Computed values

## titanium chromium cobalt boride (TiCrCo2B2) (P-62m, #189)
PBE results
cell volume per atom: 10 A^3/atom

## scandium niobium oxide (ScNbO4) (Cmmm, #65)
r2SCAN results
cell volume per atom: 12 A^3/atom

## Ti5CN4 (R-3m)
PET-OMAD-S (machine-learned potential) results
cell volume per atom: 9 A^3/atom

## Mn4SiP8 (I4_1/a, #88)
PBE results
cell volume per atom: 15 A^3/atom

## zinc-blende HfC, -1.2% uniaxial strain along [111]
rev-vdW-DF2 results
cell volume per atom: 16 A^3/atom

## rhombohedral CsGeCl3, -1.5% biaxial strain in the (0001) plane
PBE results
cell volume per atom: 33 A^3/atom

## Re (P6_3/mmc, #194), +1% uniaxial strain along [0001]
r2SCAN results
cell volume per atom: 15 A^3/atom

## PrBiTe2Cl2 (P4mm, #99)
MACE-MPA-0+D3(BJ) (machine-learned potential) results
cell volume per atom: 28 A^3/atom

## gallium aluminum nitride (Ga2AlN3) (R3, #146)
PET-OMat-S (machine-learned potential) results
cell volume per atom: 11 A^3/atom

## neodymium sulfide (NdS) (Fm-3m, #225)
PET-OMat-S (machine-learned potential) results
cell volume per atom: 24 A^3/atom
experiment: volume 23.16 Å³/atom (diffraction)

## InBAsSb (Pmm2, #25)
PBEsol results
cell volume per atom: 22 A^3/atom

## MnFe5 (P2/m), -0.5% biaxial strain in the (010) plane
MEAM (force field) results
cell volume per atom: 12 A^3/atom